Calculated properties

Crystal & Symmetry & Case & Functional & Remark & Mean atomic volume [A^3/atom] & measured \\
\hline
CdAs$_2$ & I4$_1$22, no. 98 & +0.8% [001] uniaxial strain & PET-OMAD-S (machine-learned potential) & - & 24.8 & - \\
ZrTi$_4$HfN$_6$ & P3m1, no. 156 & - & HSE06 & - & 10.1 & - \\
Ca6SeTe2S3 & C2 & - & r2SCAN & - & 26.7 & - \\
TaW$_5$ & Cmmm, no. 65 & - & EAM (force field) & - & 16.1 & - \\
hcp Ru & P63/mmc & - & HSE06 & - & 13.2 & volume = 13.57 Å³/atom (diffraction) \\
BaLaI$_5$ & C2/c, no. 15 & - & r2SCAN & - & 41.1 & - \\
Ta$_3$NbCo$_4$Ge$_4$ & P-43m, no. 215 & - & rVV10 & - & 16.0 & - \\
ZnHgS$_2$ & Pmn2$_1$, no. 31 & - & AM05 & - & 23.3 & - \\
Sc3NiCu2 & Cmmm & -1.5% biaxial strain in the (001) plane & HSE06 & - & 16.5 & - \\
Ba$_2$HfZrO$_6$ & Fm-3m, no. 225 & (001) biaxial strain, ε = -1% & PBEsol & - & 14.2 & - \\
Pt$_6$Te$_3$Se & R3, no. 146 & - & r2SCAN & - & 20.7 & - \\
TaNbGe & I4mm, no. 107 & - & PET-OMat-S (machine-learned potential) & - & 17.4 & - \\
Zn$_6$SSe$_4$Te & P3m1, no. 156 & - & PET-MAD-S 1.6 (machine-learned potential) & - & 23.1 & - \\
MgHgTe$_2$ & P3m1, no. 156 & - & B1WC & - & 33.6 & - \\
Cs$_2$MoCl$_5$ & P4/mmm, no. 123 & - & PBEsol & not the ground state & 33.2 & - \\
Li$_2$BeSiTe$_4$ & I-4, no. 82 & at a pressure of 4 GPa & HISS & - & 24.7 & - \\
LiSrAs & P6$_3$/mmc, no. 194 & - & LDA & - & 22.3 & LiSrAs (Pnma): volume = 23.13 Å³/atom (295 K, diffraction) \\
BeMgSn$_2$As$_4$ & I-42m, no. 121 & - & PET-OMAD-S (machine-learned potential) & - & 24.5 & - \\
Pt$_2$CuGa & Fm-3m, no. 225 & - & r²SCAN+D3(BJ)-ATM & - & 13.8 & - \\
InGa$_5$Sb$_6$ & P3m1, no. 156 & (10-10) biaxial strain, ε = -2% & PET-OMat-S (machine-learned potential) & - & 30.3 & - \\
Zr$_2$GaAl$_3$ & R-3m, no. 166 & - & HSE06 & - & 17.3 & - \\
Sc$_3$Ru$_2$In$_3$ & P-62m, no. 189 & - & PBEsol & - & 19.2 & - \\
Na$_2$S$_3$ & Fdd2, no. 43 & - & PBEsol & - & 24.8 & - \\
CaHfTiPt2 & I-4m2 & - & SCAN+rVV10 & - & 20.7 & - \\